DFT results

crystal & symmetry & case & experiment & method & remark & result \\
\hline
In$_{5}$CN$_{4}$ & I4/m, No. 87 & +1.5% (110) biaxial strain & - & GFN1-xTB (tight binding) & - & volume 15 Å³/atom \\
ordered TiBr$_{1.5}$Cl$_{0.5}$I & Pm, No. 6 & under +3% shear between [001] and [010] & - & HSE06+D3 & - & computed smallest direct gap 1.595 eV; energy relative to the unstrained cell 0.309 meV/atom; shear stress 0.104 GPa \\
In$_{3}$AlGa$_{2}$P$_{3}$Sb$_{3}$ & P31m, No. 157 & ordered P31m structure with 33% unlike-atom pairs & - & HSEsol & doubtful: it includes the strain energy of another functional's geometry & energy relative to the P31m order with 67% unlike pairs 0.344 meV/atom \\
Ba5SSe4 & Immm & - & - & MGGAC & doubtful & mean electron mass 0.43 m_e \\
Ba3SrPd4Te4 & C2 & -0.75% biaxial strain in the (010) plane & - & MACE-MPA-0 (machine-learned potential) & - & energy relative to the unstrained cell 0.770 meV/atom; mean in-plane stress, positive in tension -0.561 GPa \\
NbCo$_{2}$Pb & Fm-3m, No. 225 & - & - & SCAN & - & volume 15 Å³/atom \\
NpRh$_{2}$Ge$_{2}$ & I4/mmm, No. 139 & - & - & HISS & - & density of states within about 0.2 eV of the Fermi level 0.300 states/eV per atom; spin polarisation near the Fermi level 5.39 %; largest spin moment on one atom 3.850 μB \\
Ca$_{2}$Pt$_{2}$Al & Immm, No. 71 & +0.75% axial strain in the [001] direction & - & DFT (PBEsol) & - & density of states within about 0.2 eV of the Fermi level 0.431 states/eV per atom; energy relative to the unstrained cell 0.257 meV/atom; uniaxial stress, positive in tension 0.634 GPa \\
ordered Nb$_{0.8}$Ta$_{0.2}$W & P4/mmm, No. 123 & - & - & PET-OMat-S (machine-learned potential) & - & lowest optical phonon at the zone centre (negative if imaginary) 37.74 cm⁻¹ \\
MgZrZn & P4/nmm, No. 129 & - & - & DFT-LDA & doubtful: it includes the strain energy of another functional's geometry & energy of formation -0.1 eV/atom \\
TiCo$_{2}$Ge & P4/mmm, No. 123 & - & - & DFT (r2SCAN) & - & volume 12 Å³/atom \\
Ca$_{3}$Tl$_{4}$Al$_{2}$ & C2/m, No. 12 & - & - & DFT (PBEsol) & - & mean distance from the Tl site to its first shell of neighbours 2.972 Å \\
Cu$_{2}$SnTe$_{3}$ & Cm, No. 8 & Imm2 atomic arrangement & - & PET-OMat-S (machine-learned potential) & - & volume 29 Å³/atom \\
cubic Mg$_{2}$Ge & - & +1% axial strain in the [001] direction & unstrained Mg2Ge (Fm-3m): smallest direct gap 1.64 eV & MN12-SX & - & computed smallest direct gap 1.105 eV; median energy of the optical transitions 2.683 eV \\
MgGaSiN$_{3}$ & Cc, No. 9 & +2% (001) biaxial strain & - & HSE06+BSE & - & refractive index at 589 nm with excitons 2.254 \\
Y3NiLiCuAl3 & P-62c & +1.6% biaxial strain in the (0001) plane & - & CHGNet 0.3.0 (machine-learned potential) & - & energy relative to the unstrained cell 1.750 meV/atom; mean in-plane stress, positive in tension 0.750 GPa \\
Sc$_{2}$Ga$_{3}$ & Immm, No. 71 & biaxially strained by +1.5% in the (100) plane, cell otherwise fixed & - & PET-OMAD-S (machine-learned potential) & - & energy relative to the unstrained cell 4.430 meV/atom; mean in-plane stress, positive in tension 2.497 GPa \\
HfTaTi$_{2}$O$_{8}$ & C2/m, No. 12 & +4.5% (001) biaxial strain & - & CHGNet 0.3.0 (machine-learned potential) & - & energy relative to the unstrained cell 30.21 meV/atom; mean in-plane stress, positive in tension 9.812 GPa \\
Cr2Mn & C2/m & +3% biaxial strain in the (010) plane & - & DFT (r2SCAN) & - & density of states within about 0.2 eV of the Fermi level 1.207 states/eV per atom; energy relative to the unstrained cell 33.72 meV/atom; mean in-plane stress, positive in tension 15.42 GPa \\
RbMg4Sb3 & P4/mmm & +1% uniaxial strain along [001] & - & QSGW & - & computed band gap 1.6 eV \\
Sc$_{2}$GeTe$_{4}$ & C2/m, No. 12 & - & - & GLLB-SC & - & computed smallest direct gap 1.219 eV \\
La₂TbAg & P4/mmm & - & - & HSE03 & - & computed band gap 0.0 eV \\
Cd$_{2}$GeO$_{4}$ & Pbam, No. 55 & - & Cd2GeO4 (Pnma): volume 13.54 Å³/atom (diffraction) & SevenNet-l3i5 (machine-learned potential) & - & volume 12 Å³/atom \\
ordered Ta$_{1.5}$Nb$_{0.5}$O$_{5}$ & Cm, No. 8 & -1.6% (001) biaxial strain & - & vdW-DF3-opt2 & - & computed smallest direct gap 2.547 eV \\